DFT results

Formula  Space group  System  Theory  Remark  Result  observed
Ba3Mo2As4  P-43m  -  DFT (r2SCAN)  -  magnetic moment 0.00 μB per atom  -
Eu3Cu2Se4  P3  -  DFT (r2SCAN)  the magnetic order is undecided  largest atomic moment 6.81 μB; magnetisation 1.06 T; size of the spin polarisation at Fermi level 86 %; lead of parallel spins over the best other order 0.0 meV per magnetic atom  -
Al2MoO6  C2  -  DFT (r2SCAN)  -  magnetic moment 0.00 μB per atom  -
VOF  Pna21  -  r2SCAN+U  -  volume 10.8 Å³ per atom  -
ZrMo2O7  P-1  -  r2SCAN+rVV10  -  largest atomic moment 0.56 μB; magnetisation 0.00 T; size of the spin polarisation at Fermi level 0.00 %; lead of parallel spins over the best other order -13 meV per magnetic atom  -
Li5BiO  Pnma  -  r2SCAN+rVV10  -  density 4.26 g/cm³; energy above competing phases 19 meV/atom; cohesive energy 3.12 eV/atom  -
Zn4Ge5As6Po  F-43m  -  DFT (r2SCAN)  -  formation energy -0.15 eV per atom  -
BeCdSn2As2  P63mc  -  r2SCAN+rVV10  -  volume 26.5 Å³ per atom  -
Mn3Al  P63/mmc  -  DFT (r2SCAN)  -  largest atomic moment 3.71 μB; magnetisation 0.77 T; size of the spin polarisation at Fermi level 17 %; lead of parallel spins over the best other order -65 meV per magnetic atom  -
GaAlTe2  I-42d  -  r2SCANh  -  magnetic moment 0.00 μB per atom  -
MoPO4  P-1  -  r2SCAN+U  -  formation energy -2.30 eV per atom  -
BaNi2TiO6  C2/m  -  r2SCAN+U  -  volume 11.6 Å³ per atom  -
Be4SnS4  Pm  without spin polarization  r2SCAN+rVV10  -  density 3.23 g/cm³; cohesive energy 4.43 eV/atom; states at Fermi level 0.119 per eV per atom  -
Nb2Mn3Zn  P63/mmc  -  DFT (r2SCAN)  -  shear modulus 84 GPa; Young's modulus 201 GPa  -
Bi2ZnTiO6  Cm  -  r2SCAN+D4  -  volume 16.2 Å³ per atom  -
ZnPd2SiO5  P2221  -  DFT (r2SCAN)  -  magnetic moment 0.00 μB per atom  -
SmBe2ScS5  Cm  -  r2SCAN+rVV10  -  volume 18.3 Å³ per atom  -
KVO3(1 2 0)  Pbcm  -  r2SCAN+rVV10  -  ionization energy 7.20 eV  -
Sr4NiO5  I-4  -  r2SCAN+U  -  formation energy -2.64 eV per atom  -
BaTa2Se4  Pmm2  -  r2SCAN+rVV10  -  density 7.83 g/cm³; energy above competing phases 32 meV/atom; cohesive energy 5.56 eV/atom  -
rutile-type RuO2  -  -  DFT-PBEsol  -  formation energy -1.11 eV per atom  formation enthalpy = -305.1 kJ/mol, or -1.054 eV/atom (298 K, Kubaschewski thermochemical tables)
MgAlNbWN4  Pmma  -  hybrid DFT (HSE06)  -  calculated least direct gap 2.16 eV  -
Y2Sc2ZrP3  P21/c  -  DFT (r2SCAN)  -  density 4.65 g/cm³; energy above competing phases 70 meV/atom; cohesive energy 5.34 eV/atom; states at Fermi level 0.56 per eV per atom  -
2H-MoS2  -  -  r2SCAN+rVV10  -  magnetic moment 0.00 μB per atom  -